Calculations on NaBaCoH$_6$ (F$\bar{4}$3m, No. 216) with r²SCAN yield a conduction-band effective mass of 0.99 m_e.
With TASK, we obtain for Ti$_3$Ta$_2$AlC$_2$ (P3m1, No. 156) (cell parameters taken from Zr$_3$Ta$_2$AlC$_2$) a DOS within ~0.2 eV of E$_F$ of 0.412 states/eV per atom, a spin polarization ratio near the Fermi energy of 29.42 % and a highest spin moment of any atom of 1.243 μ_B.
Calculations on Sb$_2$InSn (Cmmm, No. 65) with optB86b-vdW (remark: doubtful: it includes the strain energy of another functional's geometry) yield a formation energy from the elements of -0.01 eV/atom.
With r2SCAN+D3(BJ), we obtain for 4Hb-TaSe2 (P63/mmc) an a of 3.469 Å, a c lattice constant of 25.22 Å, a volumetric mass density of 8.563 g/cm^3, a mean nearest-neighbour (NN) spacing of 2.592 Å, a distance from selenium to the closest atom in its first coordination shell of 2.589 Å and a largest Se–ligand distance in the first coordination shell of 2.596 Å. Experimentally, it has a = 3.455, c = 25.149 Å (diffraction). Experimentally, TaSe2 (α) has a density of 8.6 g/cm³.
Calculations on TaNiPt (C2/m, No. 12) (at 1.5 GPa) with r²SCAN (remark: doubtful: the average over energy may be far from the value at the Fermi level itself, and can even change the other way) yield a DOS within ~0.4 eV of E$_F$ of 0.407 states/eV per atom.
With r2SCAN+D3(BJ), we obtain for C$_{10}$H$_{10}$Cl$_2$HgN$_6$O$_2$ (P$\bar{1}$, No. 2) (at 4.5 GPa) a wavenumber of the lowest-lying optical phonon at the Brillouin zone centre (negative if imaginary) of 25.70 cm-1.
Calculations on YHfNO$_2$ (I2$_1$2$_1$2$_1$, No. 24) with PBEsol yield a volume per atom of 12.8 Å^3/atom.
With MACE-MPA-0 (machine-learned potential), we obtain for ZrW$_2$NbC$_4$ (C2/m, No. 12) a Hill shear modulus of 142.5 GPa, a Young's modulus E in the Hill approximation of 365.2 GPa, a Poisson's ratio (Voigt–Reuss–Hill average) of 0.281, a polycrystalline longitudinal elastic wave velocity v$_l$ of 6.527 km s⁻¹, a v$_t$ (polycrystal) of 3.602 km s⁻¹ and an elastic-constant Debye temperature T$_D$ of 532.0 K.